DFT results

compound  space group  system  measured  functional  remark  result
ZnAl2O4 spinel  Fd-3m  P substituting for O, 1 in 16  -  DFT-LDA  doubtful: it includes the strain energy of another functional's geometry  substitution energy E_sub 8.87 eV
Sc4AgZn  P4/mmm  -  -  BLYP  -  density of states N(E) averaged over approximately EF ± 0.2 eV 1.760 states/eV per atom
Al3Ru4Ge3  Cmmm  -  -  PET-OMat-S (machine-learned potential)  -  formation energy referenced to the I4/mmm phases of Ru2Al3 and Ru2Ge3 -44.63 meV per atom
Bi2AuLa  P4/nmm  gold-site nickel, 1-in-8 replacement  -  r2SCAN meta-GGA  -  substitution energy E_sub 0.78 eV
CdGaAsS  R3m  (11-20) surface, 4.0 Å film  -  GGA-PBEsol  -  surface energy per unit area 0.44 J/m²
SnPd2Ti2  R-3m  (10-11)-oriented surface, thickness t = 11.1 Å  -  GGA-PBEsol  -  net magnetic moment μ 0.23 Bohr magnetons per atom
AlZnLa  Pnma  -  -  r2SCAN meta-GGA  -  V/N 23.0 Å³/atom
CuTiHf  P4/nmm  (110)-oriented surface, thickness t = 6.5 Å  -  DFT-LDA  doubtful: it includes the strain energy of another functional's geometry  surface energy per unit area 2.42 J/m²
RhZrAs  P-62m  -  -  PET-OMat-S (machine-learned potential)  -  lowest Γ-point phonon frequency excluding acoustic modes (imaginary reported as negative) 84.85 cm-1
Ca2GaAl  Cmcm  Si substituting for Al, 1 in 8  -  r2SCAN meta-GGA  -  substitution energy E_sub 0.13 eV
InBiZnS4  Imma  neutral vacancy on the sulfur sublattice (next to 1 Bi, 2 In and 1 Zn), 28-atom host supercell, chemical potentials taken from the elemental phases  -  GGA-PBEsol  -  formation energy 1.74 eV
Sr2ZnAsBi  P21/m  neutral Zn-on-Bi antisite, 30-atom cell  -  r2SCAN meta-GGA  -  average nearest-neighbor outward relaxation at the defect site -0.079 Å; maximum host-atom displacement Δr_max 0.484 Å
Cd2HgC3N6  C2/m  -  -  PET-OMat-S (machine-learned potential)  -  V/N 14.1 Å³/atom
InBiSe3  Pnma  (100)-oriented surface, thickness t = 9.8 Å  -  HISS  -  calculated min. direct gap 1.775 eV
Mo4NbTaP6  P-6m2  neutral molybdenum-on-tantalum antisite defect, 48-atom supercell  -  DFT-LDA  -  density of states N(E) averaged over approximately EF ± 0.4 eV 0.441 states/eV per atom
LaK2RbI6  R3  neutral lanthanum-on-potassium antisite defect (site 1 of 2), 30-atom host supercell, chemical potentials taken from the elemental phases  -  rev-vdW-DF2  -  formation energy 1.97 eV
SnAg12Sb3  Fmm2  -  -  r2SCAN meta-GGA  -  density of states N(E) averaged over approximately EF ± 0.4 eV 0.227 states/eV per atom; formation energy referenced to the Pmmn phases of Ag3Sn and Ag3Sb -0.522 meV per atom
SnSr2Sb2  P4/mbm  (100)-oriented surface, thickness t = 4.1 Å  -  r2SCAN meta-GGA  -  E_vac − EF 3.75 eV
Cu5Si2S7  P1  silicon-site zinc, 1-in-4 replacement  -  HSE06 hybrid DFT  -  substitution energy E_sub 1.62 eV
Ni2PdPtGe4  Pm  platinum-site zinc, 1-in-4 replacement  -  r2SCAN meta-GGA  -  density of states N(E) averaged over approximately EF ± 0.4 eV 0.324 states/eV per atom
GaZnZr4  P4/mcc  -  -  r2SCAN meta-GGA  -  a 6.822 Å; unit-cell parameter c 5.213 Å; theoretical density 6.843 g/cm^3; average nearest-neighbour interatomic distance 2.797 Å; shortest interatomic distance d_min 2.607 Å
H2CoO2  P-3m1  sheet, 2 layers  -  r2SCAN+rVV10  -  net magnetic moment μ 0.60 Bohr magnetons per atom
NiYb2BaO5  Immm  -  -  PBEsol+SOC  doubtful: the run may have ended in a false, metastable or unconverged electronic or spin state; 4f moments left out  net magnetic moment μ 0.14 Bohr magnetons per atom
AlCu7  R-3m  (11-20)-oriented surface, thickness t = 6.4 Å  -  HSE06 hybrid DFT  doubtful: it includes the strain energy of another functional's geometry  surface energy per unit area 1.35 J/m²
HgSe  P42/mnm  mercury-site silver, 1-in-16 replacement  -  r2SCAN meta-GGA  doubtful  total spin moment per cell 0.437 μ_B; maximum local spin moment 0.049 μ_B
RuSrSi3  I4mm  (100)-oriented surface, thickness t = 4.2 Å  -  GGA-PBEsol  -  density of states N(E) averaged over approximately EF ± 0.2 eV 0.681 states/eV per atom
Zn6HfSc2  P6/mmm  -  -  HISS  -  density of states N(E) averaged over approximately EF ± 0.4 eV 0.475 states/eV per atom
CuCaO2  P4/mmm  -  -  SOGGA  -  density of states N(E) averaged over approximately EF ± 0.4 eV 0.189 states/eV per atom
monoclinic MnGeO3  -  -  ordered moment = 4.29 μB (for Mn, 4 K, neutron powder diffraction)  HSE06 hybrid DFT  not the ground state  calculated largest energy gap near the Fermi level 2.244 eV; calculated HOMO-LUMO energy gap ΔEHL 2.244 eV; maximum local spin moment 4.420 μ_B
Ga2CuPdCa  I-4m2  (100)-oriented surface, thickness t = 8.5 Å  -  r2SCAN+SOC  doubtful  density of states N(E) averaged over approximately EF ± 0.2 eV 0.432 states/eV per atom
MnScS2  P4/mmm  -  -  r2SCAN+SOC  -  net magnetic moment μ 1.10 Bohr magnetons per atom
Pd4SrSi  Pmma  neutral vacancy on the palladium sublattice (site 1 of 3), 24-atom supercell  -  r2SCAN meta-GGA  -  maximum host-atom displacement Δr_max 0.198 Å